Calculated properties

Hg8Te3Se5 (Cm) by r2SCAN+rVV10 => calculated Eg (direct) 0.931 eV
Rb₂TeO₂F₄ (I4/m), -2.25% [100] uniaxial strain by SevenNet-0 (machine-learned potential) => strain energy 0.436 meV atom⁻¹, uniaxial stress (+ tensile, − compressive) -0.295 GPa
C₁₀H₈N₆ (P2₁/c) by HSE06+D3 => cell volume per atom 10.0 Å3/atom [experiment: volume 10.30 Å³/atom (288 K, diffraction)]
SrCaTeO₅ (Cm) by GGA-PBEsol (remark: without LO-TO splitting) => highest Γ-point phonon frequency 729 cm⁻¹
Sr5N2SeS (Cm) by HSE06 hybrid DFT => calculated Eg 1.59 eV
Al₄ZrTi₂O₁₂ (R3̄), +3% [112̄0] uniaxial strain by r2SCAN meta-GGA => cell volume per atom 9.9 Å3/atom
CsIn₃ (I4̄m2), -0.5% [001] uniaxial strain by HSE06 hybrid DFT => calculated Eg (direct) 0.410 eV, strain energy 0.176 meV atom⁻¹, uniaxial stress (+ tensile, − compressive) -0.270 GPa
Sr2Cu2Al (R-3m) by HSE06 hybrid DFT => N(E) within ~0.2 eV of EF 0.510 states/eV per atom
Y₃RhZn₂ (P4/mmm) by GGA-PBEsol (remark: doubtful) => N(E) within ~0.2 eV of EF 0.777 states/eV per atom
Al4Nb3C6 (R-3m) by SevenNet-l3i5 (machine-learned potential) => cell volume per atom 11.3 Å3/atom
TeO2 (Ima2), +1.5% shear strain between [001] and [100] by r2SCAN meta-GGA => mean nearest-neighbour distance 1.882 Å, distance from oxygen to the closest atom in its first coordination shell 1.857 Å, first-shell O bond distance (max.) 2.119 Å
In₃AlAs₄ (P2/m), fixed In₃AlSb₄ cell by r2SCAN meta-GGA (remark: doubtful: a control may not isolate what it is meant to, or may not be quite as described) => N(E) within ~0.2 eV of EF 0.445 states/eV per atom
InAlPSb (P3m1) by PET-OMat-S (machine-learned potential) => wavenumber of the lowest-lying optical phonon at the Brillouin zone centre (negative if imaginary) 46.62 cm⁻¹
Y3Zn2In3 (P-62m) by HSE06 hybrid DFT (remark: doubtful: it relaxed to a cell whose proportions differ from the given one's by over 8%) => heat of formation -0.51 eV per atom
CoPdSi₄ (P4/mmm) by LAK => N(E) within ~0.2 eV of EF 0.216 states/eV per atom
PdCu₂Te₆ (P3̄1m), ε_biax = +1.5% in the (0001) plane, all other strains zero by r2SCAN-L => calculated Eg 0.00 eV
LiOsCl₆ (R3̄) by r2SCAN meta-GGA => net spin moment 0.38 μB per atom
Mg₂RuFeO₆ (R3), R3 chemical order, 54% hetero-pairs by GGA-PBEsol (remark: doubtful) => heat of formation -1.75 eV per atom
Nb₃Ru₂Mo₂ (R3̄m) by optB88-vdW => N(E) within ~0.2 eV of EF 0.955 states/eV per atom
Pb2SnTi3O9 (P4/mmm) by r2SCAN+rVV10 (remark: doubtful: it includes the strain energy of another functional's geometry) => heat of formation -2.58 eV per atom
Sr4Ga6O12S (I-43m), +2.25% biaxial strain in the (001) plane by r2SCAN meta-GGA => crystallographic density Dx 3.789 g/cm³, mean nearest-neighbour distance 1.997 Å, distance from oxygen to the closest atom in its first coordination shell 1.841 Å, first-shell O bond distance (max.) 1.850 Å, lattice strain Δd/d0 of the (001) planes -3.318 %
InSnSe (R3̄m) by SevenNet-l3i5+D3(BJ) (machine-learned potential) => cell volume per atom 31.3 Å3/atom
Al₂TeS (P4/mmm) by MACE-MPA-0 (machine-learned potential) => G_Hill 26.37 GPa, Young's modulus (Voigt–Reuss–Hill average) 67.04 GPa, single-crystal elastic constant C11 91.87 GPa, single-crystal elastic constant C12 51.83 GPa, single-crystal elastic constant C13 14.01 GPa, single-crystal elastic constant C33 99.50 GPa
C8H10N2O6 (P1), at 4.5 GPa by HSE06+D3 => calculated Eg (direct) 3.743 eV
Fe₅Co₂Ni (I4/mmm) by EAM (force field) => bulk modulus B0 170 GPa
WO3 (Pbcn), +2.4% uniaxial strain along [001] by GGA-PBEsol => strain energy 2.489 meV atom⁻¹, uniaxial stress (+ tensile, − compressive) 1.506 GPa
Ru2HfVN4 (R3m) by PET-OMat-S (machine-learned potential) => G_Hill 61.90 GPa, Young's modulus (Voigt–Reuss–Hill average) 170.5 GPa, single-crystal elastic constant C11 449.5 GPa, single-crystal elastic constant C12 230.4 GPa, single-crystal elastic constant C13 140.6 GPa, single-crystal elastic constant C33 273.0 GPa
Ga₂AlAs₂Sb (P3m1) by B1WC => calculated Eg (direct) 0.295 eV
NiO (I4/mmm), spin-parallel state by rev-vdW-DF2 => cell volume per atom 8.9 Å3/atom [experiment: NiO (Fm-3m): volume 9.11 Å³/atom (diffraction)]
MoNi₇ (Fm3̄m) by r2SCAN meta-GGA => N(E) within ~0.2 eV of EF 1.052 states/eV per atom, spin polarisation near the Fermi level -32.98 %, maximum site-projected spin moment 0.911 μB
HfRu₂TiN₂ (Pm) by r2SCAN meta-GGA => average of the 3 shortest interatomic distances from the Ru site 2.109 Å
Fe₂NiSn (P4/mmm), fixed Ir₂NiSn cell by GGA-PBEsol => net spin moment 1.30 μB per atom